Computed values

Crystal, Space group, Theory, Remark, Result, measured
Ag2Nb(S2)(P2S6), Pnma, r2SCAN+rVV10, -, heat of formation -0.49 eV atom⁻¹, -
OsTe2, Pa-3, r2SCAN+D3, -, heat of formation -0.17 eV atom⁻¹, -
CuFeS2, I-42d, OFR2, -, heat of formation -0.41 eV atom⁻¹, "formation enthalpy = -190.4 kJ/mol (tetragonal, 298 K)"
PdCrO2, R-3m, HSEsol, -, lattice constant a 2.901 Å; lattice constant c 17.850 Å, "a = 2.923, c = 18.093 Å (delafossite, 300 K, hexagonal setting, synchrotron X-ray powder diffraction)"
MnPt, P4/mmm, BLYP, -, heat of formation -0.49 eV atom⁻¹, -
Cs2Hg3I8, Cm, DFT (PBEsol), -, lattice constant a 7.342 Å; b-axis lattice constant 21.845 Å; lattice constant c 7.683 Å; lattice parameter β 109.72 degrees, -
ZnB12O14(OH)10, P21/c, BLYP, -, lattice constant a 11.894 Å; b-axis lattice constant 8.754 Å; lattice constant c 8.890 Å; lattice parameter β 101.82 degrees, -
Heusler Rh2MnSn, Fm-3m, "MACE-MPA-0 (a learned potential that was trained on PBE), at its own relaxed structure and not DFT's", -, heat of formation -0.45 eV atom⁻¹, -
scacchite (MnCl2), R-3m, rev-vdW-DF2, -, calculated VBM–CBM gap 2.01 eV, -
monoclinic CsH2PO4, P21/m, optB86b-vdW, -, bulk modulus B0 26 GPa, -
O'3-NaNiO2, C2/m, "r2SCAN+D4, Reuss's bound, as under hydrostatic pressure", -, bulk modulus B0 129 GPa, "bulk modulus = 119.6 GPa (monoclinic Jahn-Teller distorted layered, 290 K, high-pressure neutron powder diffraction)"
NaBa2Cu3S5, C2/m, r2SCAN-L, -, average volume per atom 21.3 Å³ per atom, "volume = 21.12 Å³/atom (150 K, diffraction)"
rocksalt ZrC, -, PBE0, -, elastic stiffness constant C33 500 GPa; elastic stiffness constant C44 177 GPa; elastic stiffness constant C66 177 GPa, "C44 = 160 GPa (roughly, at room temperature, from phonon dispersion curves)"
Cs2Ag2TiS4, P42/mcm, hybrid DFT (HSE06), -, average volume per atom 28.6 Å³ per atom, "volume = 27.35 Å³/atom (153 K, diffraction)"
TiCoSn, F-43m, DFT (r2SCAN), -, average volume per atom 17.4 Å³ per atom, volume = 17.97 Å³/atom (diffraction)
hcp Sc, -, r2SCAN0, -, characteristic Debye temperature Θ 442 K, Debye temperature = 346 K (calorimetric)
Sr-åkermanite (Sr2MgSi2O7), P-421m, SCAN, -, lattice constant a 7.987 Å; lattice constant c 5.142 Å, "a = 8.011, c = 5.164 Å (295 K, powder XRD)"
lawrencite (FeCl2), R-3m, revPBE, it relaxed far from the starting structure, heat of formation -0.70 eV atom⁻¹, formation enthalpy = -341.79 kJ/mol (298.15 K)
MnP-type IrSi, Pnma, RPBE, -, average volume per atom 14.6 Å³ per atom, volume = 13.99 Å³/atom (diffraction)
Mo2S3, P21/m, PBE+D3, -, heat of formation -0.80 eV atom⁻¹, "formation enthalpy = -98 kcal/mol, or -0.85 eV/atom (298 K)"
K2Cd(CN)4, Fd-3m, PBE+D3, -, elastic stiffness constant C33 20.5 GPa; elastic stiffness constant C44 2.2 GPa; elastic stiffness constant C66 2.2 GPa, -
L21 Co2MnSn, -, vdW-DF2, -, lattice constant a 6.134 Å, "a = 6 Å (L21, 298 K)"
LaAu2Ge2, I4/mmm, B3LYP, -, heat of formation -0.58 eV atom⁻¹, -
orthorhombic CoP, -, revPBE, -, bulk modulus B0 187 GPa, -
tetragonal Nb5Ge3, -, "MACE-MPA-0 (a learned potential that was trained on PBE), at its own relaxed structure and not DFT's", -, heat of formation -0.50 eV atom⁻¹, -
cubic BAs, -, DFT (PBE), -, shear modulus of a randomly oriented polycrystal 126 GPa; isotropic modulus of elasticity E 286 GPa; isotropic Poisson's ratio 0.138; elastic stiffness constant C11 267 GPa; elastic stiffness constant C12 63.8 GPa; elastic stiffness constant C13 63.8 GPa, "shear modulus = 128 GPa (zinc blende, single crystal, from measured elastic constants), Young's modulus = 388 GPa (cubic, single crystal), Poisson's ratio = 0.22 (cubic), C11 = 285 GPa (cubic, single crystal, 298 K), C12 = 76 GPa (single crystal, 295 K, picosecond interferometry)"
MoBr3, Pmmn, rev-vdW-DF2, in its own antiferromagnetic order, net magnetization 0.00 μ_B/atom, -
downeyite (SeO2), -, hybrid DFT (HSE06), -, calculated Eg (direct) 5.57 eV, -
MnPd, Pm-3m, optB88-vdW, -, average volume per atom 14.5 Å³ per atom, volume = 15.63 Å³/atom (diffraction)
CsCl-type CsBr, Pm-3m, HSEsol, -, calculated VBM–CBM gap 5.63 eV, band gap = 7.3 eV
tremolite Ca2Mg5Si8O22(OH)2, -, hybrid DFT (HSE06), -, average volume per atom 11.2 Å³ per atom, volume = 11.04 Å³/atom (diffraction)
LiGaO2, Pna21, vdW-DF2, -, heat of formation -2.23 eV atom⁻¹, -